DFT results

As measured, CdS (Fm-3m) has a = 5.464 Å (powder). As measured, CdS (greenockite, hexagonal, P63mc) has a density of 4.82 g/cm³. When rock-salt cadmium sulfide (Fm-3m, cubic) is calculated with PBEsol, the density is 6.104 g/cm³, the mean distance to the nearest neighbour is 2.699 Å, the lattice constant a is 5.397 Å and the shortest distance from Cd to another atom is 2.699 Å. When ZnCaCl4 (P2/m, monoclinic) is calculated with PBE+D3(BJ), the density is 2.813 g/cm³, the mean distance to the nearest neighbour is 2.521 Å, the lattice constant a is 6.168 Å, the lattice constant b is 3.814 Å, the lattice constant c is 6.611 Å and the β of the conventional cell is 110.2 °. We ran PBEsol on NbTaLiNaO6 (R3, rhombohedral) and found that its density is 5.850 g/cm³, its mean distance to the nearest neighbour is 1.974 Å, its lattice constant a is 5.344 Å, its lattice constant c is 13.77 Å and its mean distance from the Na site to its 12 nearest neighbours is 2.763 Å. We ran r2SCAN+rVV10 on ordered W0.25Mo0.75Se2 (Pmm2, orthorhombic) and found that its density is 7.362 g/cm³, its mean distance to the nearest neighbour is 2.531 Å, its lattice constant a is 3.309 Å, its lattice constant b is 13.13 Å, its lattice constant c is 5.731 Å and its mean distance from the Se site to its 3 nearest neighbours is 2.532 Å. When MoVS2Se2 (P3m1, trigonal) is calculated with PBE+D3(BJ), the density is 5.643 g/cm³, the mean distance to the nearest neighbour is 2.413 Å, the lattice constant a is 3.213 Å, the lattice constant c is 12.14 Å and the mean distance from the V site to its 6 nearest neighbours is 2.410 Å. When ordered AlSe0.5S0.5 (R3m, rhombohedral) is calculated with PBE+D3(BJ), the density is 2.983 g/cm³, the mean distance to the nearest neighbour is 2.385 Å, the lattice constant a is 3.641 Å, the lattice constant c is 24.00 Å and the mean distance from the Al site to its 4 nearest neighbours is 2.431 Å. In the lab, CsCl (Fm-3m) shows a density of 3.23 g/cm³ (halite type, high-temperature phase) and a = 7.11 Å (β (rock salt), above 730 K). We ran r2SCAN on rock-salt cesium chloride and found that its density is 3.256 g/cm³, its mean distance to the nearest neighbour is 3.502 Å, its lattice constant a is 7.003 Å and its mean distance from the Cs site to its 6 nearest neighbours is 3.502 Å. When NiCoPt2Si8 (R3m, rhombohedral) is calculated with PBE, the density is 6.886 g/cm³, the mean distance to the nearest neighbour is 2.367 Å, the lattice constant a is 3.952 Å, the lattice constant c is 39.18 Å and the mean distance from the Pt site to its 8 nearest neighbours is 2.490 Å. When L12 Fe3Pt (Pm-3m) (-2.4% biaxial strain in the (001) plane) is calculated with PBEsol, the density is 12.15 g/cm³, the mean distance to the nearest neighbour is 2.545 Å, the shortest distance from Fe to its first shell of neighbours is 2.545 Å, the longest distance from Fe to its first shell of neighbours is 2.627 Å and the strain normal to the (001) plane is 3.794 %. In experiments on TaO2 (phase not stated), the density is 10 g/cm³ (tetragonal). When tantalum dioxide (Pa-3, cubic) is calculated with r2SCAN, the density is 11.02 g/cm³, the mean distance to the nearest neighbour is 2.062 Å, the lattice constant a is 5.044 Å and the mean distance from the Ta site to its 6 nearest neighbours is 2.062 Å. When TaSi3C2Ge2 (P3m1, trigonal) (at 6 GPa) is calculated with rev-vdW-DF2, the density is 6.317 g/cm³, the mean distance to the nearest neighbour is 2.116 Å and the mean distance from the Ta site to its first shell of neighbours is 2.088 Å. When Ga5BP6 (P3m1, trigonal) is calculated with PBEsol, the density is 4.045 g/cm³, the mean distance to the nearest neighbour is 2.250 Å, the lattice constant a is 3.744 Å, the lattice constant c is 18.44 Å and the mean distance from the B site to its 4 nearest neighbours is 2.169 Å. When MgCuO2 (Ama2) is calculated with PBE, the density is 3.944 g/cm³, the mean distance to the nearest neighbour is 1.962 Å, the lattice constant a is 6.473 Å, the lattice constant b is 7.924 Å, the lattice constant c is 7.871 Å and the mean distance from the Cu site to its 4 nearest neighbours is 1.990 Å. When W2NbTaSi8 (Cmmm, orthorhombic) (Cmmm order with 100% unlike pairs) is calculated with PBEsol, the density is 8.613 g/cm³ and the mean distance to the nearest neighbour is 2.640 Å. We ran PBEsol on Sn5C2Ge3 (I-4m2) and found that its density is 6.074 g/cm³, its mean distance to the nearest neighbour is 2.432 Å, its lattice constant a is 4.018 Å, its lattice constant c is 28.30 Å and its mean distance from the Sn site to its first shell of neighbours is 2.436 Å. Measurements on Rb2Te (Fm-3m) find a = 8.49 Å (powder). Measurements on Rb2Te (phase not stated) find a density of 3.62 g/cm³ (pycnometric). We ran PBEsol on antifluorite rubidium telluride and found that its density is 3.309 g/cm³, its mean distance to the nearest neighbour is 3.651 Å, its lattice constant a is 8.431 Å and its mean distance from the Te site to its 8 nearest neighbours is 3.651 Å.